DFT results

## chalcopyrite CdSiAs2 in I-42d, +2% biaxial strain in the (100) plane, other dimensions held
PBEsol+D3(BJ) results
calculated minimum direct band gap: 0.309 eV
observed: unstrained CdSiAs2 (I-42d): band gap 1.55 eV

## tetragonal YNbO4
HSE results
calculated minimum direct band gap: 5.632 eV
observed: YNbO4 (C2/c): band gap 4.1 eV (powder, absorption edge and luminescence excitation)

## tetragonal ZrO2, +2% uniaxial strain along [001]
HSE12 results
calculated minimum direct band gap: 6.360 eV
observed: ZrO2 (tetragonal, P42/nmc): smallest direct gap 5.87 eV (film, nanostructure, 5 nm layers in Al2O3 nanolaminate, Al2O3 absorption subtracted, optical transmission and reflection)

## Al1 In1 O2 in I4mm, +2% uniaxial strain along [110], other dimensions held
DD-r2SCANH results
calculated minimum direct band gap: 4.235 eV

## Al1 Pt1 Ta1 in F-43m, -1.2% uniaxial strain along [110]
M06-2X results
calculated minimum direct band gap: 3.434 eV

## Ag1 Cd2 Ga1 Te4 in I-42m
HSE results
calculated minimum direct band gap: 1.345 eV

## Hf2 S2 Se4 Sn1 in P3m1, +1% uniaxial strain along [11-20]
HSE06+D3(BJ) results
calculated minimum direct band gap: 1.984 eV
E(ε) − E(0): 0.900 meV atom⁻¹
σ_uniaxial (tensile > 0): 1.239 GPa

## RbLiBr2 in R-3m
r2SCAN0+SOC results
calculated minimum direct band gap: 6.231 eV

## wurtzite ZnO in P63mc, +1.6% biaxial strain in the (11-20) plane
TASK results
calculated minimum direct band gap: 1.963 eV
observed: unstrained ZnO (P63mc): band gap 3.2 eV (300 K)

## Mg2CdZn3Te6 in P3m1, +2.4% biaxial strain in the (0001) plane, other dimensions held
GW (G₀W₀@HSE06) results
calculated minimum direct band gap: 2.367 eV

## Cd3 Mg1 S3 Se1 in P3m1
HSE results
calculated minimum direct band gap: 2.007 eV

## B2Al4AsSb5 in P3m1, +6.75% shear strain between [0001] and [1-100]
M06-HF results
calculated minimum direct band gap: 4.734 eV

## Ga2AlAs3 in P3m1
HSE results
calculated minimum direct band gap: 1.670 eV

## Cd1 Hg4 S1 Se4 in Imm2
r2SCAN0 results
calculated minimum direct band gap: 0.802 eV

## Cd2 Te3 Zn1 in Cmc21
DD-RSH-CAM results
calculated minimum direct band gap: 2.011 eV

## Sr2Ca2Bi2S in I4/mmm
MN12-SX results
calculated minimum direct band gap: 1.746 eV